Calculations on an O atom (bonded to 3 In and 1 Ga; 2.87 Å from the defect) at an O vacancy (charge +2; the missing O was bonded to 3 In and 1 Ga; nearest metals Ga at 2.1 Å, In at 2.2 Å, In at 2.6 Å, In at 2.6 Å and Ga at 3.3 Å) in amorphous In-Ga oxide (In:Ga = 2:1) with DFT-r2SCAN (remark: not checked against measurements; a learned potential made the glass; without the cell's charged background, about 0.2 eV higher per unit of positive charge; with the core hole its sign may differ) yield an initial-state O 1s core-level binding energy shift relative to the O average in the defect-free film of 0.82 eV and an initial-state O 1s core-level binding energy shift relative to the same atom in the defect-free structure of 0.26 eV.
With PBEsol ΔSCF on r²SCAN+rVV10 geometries, we obtain for a C atom (bonded to 3 H and O) of intact adsorbed MeOH on clean monoclinic HfO2(001) surface (surface concentration Γ = 0.95 nm⁻²) (remark: not checked against measurements; the surface is metastable, as it has a lower form; at best metastable, as a reacted form is lower) a shift in carbon 1s binding energy from that of C bonded to 3 H and O in methanol vapor of -0.08 eV.
With rev-vdW-DF2//r²SCAN+rVV10, we obtain for the reaction Ge-H* + HfCl4 → Ge-HfCl3* + HCl on Si0.5Ge0.5(100)-(2×1), with one H on each dimer atom (1.22 nm² cell) (remark: not checked against measurements; one random arrangement of the alloy) a reaction energy with the products still adsorbed, referenced to the separated reactants of 0.75 eV, an overall reaction energy, separated reactants to separated products of 1.09 eV and a by-product desorption energy of 0.34 eV.
With r²SCAN ΔSCF on r²SCAN+rVV10 geometries, we obtain for a C atom (in C4F6, which has no bond to the surface; bonded to F and 2 C; one of 2 alike) of reacted octafluorocyclobutane (split into C4F6 (with no bond to the surface) and 2 × F (on Si)) on bare NiSi (010) substrate (Pnma axes, b < a, c) (surface concentration Γ = 0.89 nm⁻²) (remark: not checked against measurements; the thin slab distorts; the surface is metastable, as it has a lower form; other products may be lower) an initial-state part of the C 1s shift (relative to C bonded to 2 F and 2 C in gaseous C4F8, after adding the adsorbate-free surface's work function) of -1.98 eV.
Calculations on the sublimation Zn3(C6H12NO)3(Me)3(s) → Zn3(C6H12NO)3(Me)3(g) (C6H12NO has SMILES CC([O-])=NC(C)(C)C) (molecular crystal, space group P-1, Z = 2 in the primitive cell) with PBE0-D4//rev-vdW-DF2 (remark: the same calculation in rev-vdW-DF2 missed its lab check on differences between like compounds) yield a static sublimation energy without vibrational contributions of 132.2 kJ mol⁻¹, an estimated sublimation enthalpy ΔH_sub at 298 K (static ΔE_sub − 2RT) of 127.3 kJ mol⁻¹ and a D4 term of the sublimation energy excluding zero-point and thermal effects of 156.2 kJ mol⁻¹.
With LAK on r²SCAN geometries, we obtain for an In atom (bonded to 6 O; 3.88 Å from the defect) at an O vacancy holding one H (charge +1; as H on metal; the missing O was bonded to 1 In, 1 Ga and 1 Zn; nearest metals Zn at 2.0 Å, Ga at 2.0 Å, In at 2.5 Å, Ga at 2.7 Å and Ga at 3.1 Å) in amorphous form of InGaZnO4 (remark: such values missed their lab check, which had only other elements; a learned potential made the glass) an indium-115 quadrupolar coupling C_Q of -96 MHz.
With HSE06-D3(BJ)//r²SCAN+rVV10, we obtain for the reaction O-H* + RuCp2 → O-Ru(C5H5)* + CpH (RuCp2 = bis(cyclopentadienyl)ruthenium) at a full inhibitor layer of acetic acid (bound by AcOH + OH* → C2H3O2* + H2O; 3.4 per nm²) on a-SiO2 slab with 4.1 surface OH per nm² (1.45 nm² of surface per supercell) (remark: not checked against measurements; one patch of a glass that a learned potential made; the slab has a lower form) a reaction energy with the products still adsorbed, referenced to the separated reactants of 2.09 eV.
With transition-state theory on optB88-vdW//r²SCAN+rVV10, we obtain for the reaction MoCl5 → MoCl4* + Cl* (with one of the surface's O pulled off it and onto the Mo) on a-TiO2 slab with 4.1 surface OH per nm² (surface cell area 1.46 nm², p = 10 Pa) (remark: r2SCAN+rVV10 missed its lab check on sticking probabilities; a higher saddle may lie on the way; includes a surface proton's move; one patch of a glass that a learned potential made; other bonds change too) an activation energy of the reaction from the adsorbed state, from the local Arrhenius slope at 250 °C of 0.10 eV, a decadic logarithm of the rate coefficient in s⁻¹ for reaction out of the adsorbed state at 250 °C of 11.7 and a log10(r_fwd / s⁻¹) per site at 250 °C, reverse reaction neglected of 4.1.
With HSE06 on r²SCAN geometries, we obtain for In on Si's site at the C core of the basal 90° Shockley partial in SiC [P63mc] (4H polytype, Burgers vector 1/3⟨1-100⟩, line along ⟨11-20⟩, glide plane (0001), core structure: glide set, with the double-period reconstruction, one defect per 12.3 Å of line) (remark: the same calculation in r2SCAN missed its lab check in Si) an Eb to the dislocation (Eb > 0 attractive), EF − E_VBM = 0.49 eV of 1.36 eV and an Eb to the dislocation (Eb > 0 attractive), EF − E_VBM = 2.91 eV of 1.14 eV.
With HSE06 on r²SCAN geometries, we obtain for an In atom (bonded to 5 O; to 4 O without the defect; 2.89 Å from the defect) at interstitial H (charge -1; as H on metal; nearest metals In at 1.9 Å, In at 2.1 Å, In at 2.9 Å, In at 3.0 Å and Zn at 3.4 Å) in amorphous InGaZnO_x (In/Ga/Zn molar ratio 4/1/1) (remark: such values missed their lab check, which had only other elements; a learned potential made the glass; usually not the lowest form at this charge) an indium-115 quadrupolar coupling C_Q of -118 MHz.
Measurements on TiAl2 (Cmmm) find a volume of 16.09 Å³/atom (diffraction). With rev-vdW-DF2, we obtain for TiAl2 [I4_1/amd] a volume per atom of 16 Å3/atom.
With HSE06 + Boltzmann transport with a constant relaxation time, we obtain for La3Ga [Pm-3m] (relaxed using the r2SCAN functional) (remark: the same calculation in r2SCAN missed its lab check on Hall coefficients for a constant mean free path; the lattice has imaginary phonons at 295 K in one or more functionals) a low-field Hall coefficient R0 at T = 295 K of -0.838 ×10⁻¹⁰ m³/C.
Calculations on the Au cluster of 3 atoms on the hydroxylated α-Al2O3(0001) surface, with 15.3 bridging OH per nm² (lowest total energy among the structures sampled, no cluster-surface reaction) with DFT-PBEsol (remark: the same calculation in r2SCAN+rVV10 missed its lab check) yield an island binding energy per atom with respect to well-separated adatoms (> 0 if bound) of 1.11 eV, a binding energy of one atom to the rest of the adsorbed cluster, relative to an isolated adatom (positive if bound) of 0.90 eV, an E/atom above the bulk metal of 1.77 eV and a binding energy per atom relative to free atoms (positive = bound) of 1.96 eV.
With ωB97M-V//ωB97X-D3(BJ), we obtain for gaseous SnCl2(NMe2) (name: dichloro(dimethylamido)tin) (remark: spin-contaminated) a Cl 3p component of the MO emptied upon vertical ionization of 38 %, a Sn 5s component of the MO emptied upon vertical ionization of 31 %, a Sn 5p component of the MO emptied upon vertical ionization of 22 %, a N 2p component of the MO emptied upon vertical ionization of 4 % and a root-mean-square radius of the orbital emptied on vertical ionisation of 2.1 Å.
With DFT-r2SCAN, we obtain for oxygen vacancy (V_O) in a-Ga2O3 (mean of the values at the individual sites) (remark: a learned potential made the glass; not checked against measurements; the RPA puts such levels lower in energy) a (0/2+) defect level below the bottom of the conduction band of 0.33 eV, a (+2/0) charge transition level below the conduction band minimum, after any downhill hop in each charge state of 0.12 eV and a +2/0 transition level below the conduction band, with both charges kept at one site of 0.50 eV.
With scalar-relativistic ωB97M-V, we obtain for an isolated pair of neutral Y and Ba atoms (lowest electronic state found, classical scattering by the repulsive part of the potential, by centre-of-mass energy) (remark: not checked against measurements) a diffusion cross section at 100 eV of 5.97 Å², a diffusion cross section at 300 eV of 3.64 Å², a diffusion cross section at 1000 eV of 1.93 Å² and a diffusion cross section at 3000 eV of 1.03 Å².